First-principles data

- Ge1 N2 Sn1 [Ima2], +1.5% biaxial strain in the (001) plane: HSE06@PBE theoretical smallest direct gap 2.104 eV
- Co1 Rh1 [R3̄m], +1% uniaxial strain along [1-100]: DFT (PBEsol) volume 12.3 Å³ per atom
- Ru1 S4 Sn1 [Cmmm]: PET-OMat-S (machine-learned potential) (remark: without LO-TO splitting) highest zone-center phonon frequency 386 cm⁻¹
- rhombohedral potassium niobate [R3m]: DFT (r2SCAN) volume 13.0 Å³ per atom [experiment: KNbO3 (P4mm): volume 12.98 Å³/atom (diffraction)]
- double perovskite barium iron molybdate [Fm3̄m]: MS2 largest spin moment on one atom 0.053 μB [experiment: ordered moment 4.1 μB (for Fe, 10 K, neutron powder diffraction)]
- Ge2STe [P4/mmm]: SevenNet-l3i5 (machine-learned potential) volume 24.0 Å³ per atom
- Al2 O6 Pb1 Sr1 [P4/mmm]: DFT (PBEsol) volume 10.7 Å³ per atom
- As2 Br3 Ca6 Cl3 [P4̄m2]: DFT (PBEsol) formation energy -1.97 eV per atom
- C3 In1 V4 [P6₃/mmc]: PW91 (remark: doubtful: it includes the strain energy of another functional's geometry) formation energy -0.51 eV per atom
- Ge3 N8 Si3 [C2]: PBE+D3(BJ) (remark: doubtful) hole mass (harmonic mean over directions) 1.373 m_e
- PbSi5N8 [I-4]: GFN1-xTB (tight binding) (remark: without LO-TO splitting) highest zone-center phonon frequency 885 cm⁻¹
- Mo1 Nb1 S1 Se3 [P3m1], -3% biaxial strain in the (0001) plane: PBE+D3(BJ) strain normal to the (0001) plane 1.126 %
- KMo3S3 [P63/m], -1.5% biaxial strain in the (0001) plane, other dimensions held: DFT (r2SCAN) theoretical band gap 0.00 eV
- Al2 O6 Ti1 Y1 [I4̄2m]: PBEsol+U mean electron effective mass 1.29 electron masses
- Bi2 K1 Li1 O6 [R32], -1% uniaxial strain along [1-100]: CHGNet 0.3.0+D3(BJ) (machine-learned potential) energy relative to the unstrained cell -3.153 meV/atom, uniaxial stress, positive in tension -1.393 GPa
- Ag1 Cs1 I6 In1 Rb1 [F4̄3m]: PET-MAD-S 1.6 (machine-learned potential) (remark: without LO-TO splitting) highest zone-center phonon frequency 130 cm⁻¹